Computed values

formula, space group, case, method, remark, volume [Å3/atom], experiment
rosiaite-type PbSb2O6, -, (10-10) in-plane biaxial strain of +2.4%, rev-vdW-DF2, -, 16.0, unstrained PbSb2O6 (P-31m): volume 14.54 Å³/atom (diffraction)
hcp Fe, "P63/mmc, no. 194", +1.5% axial strain in the [11-20] direction, GGA-PBE, doubtful, 10.2, unstrained Fe (Im-3m): volume 11.84 Å³/atom (diffraction)